1. TiZrBa2O6 (No. 123): LDA calculated energy gap 1.71 eV; vs expt.: TiZrBa2O6 (alloy, Pm-3m): band gap 3.3 eV (diffuse reflectance)
2. TaY2AsO8 (No. 8): HSEsol calculated energy gap 4.17 eV
3. SnAl2PbO6 (No. 164), constrained to the PbAl2TiO6 lattice: PBE calculated energy gap 0.00 eV
4. AlInNSb (No. 156): vdW-DF calculated energy gap 0.00 eV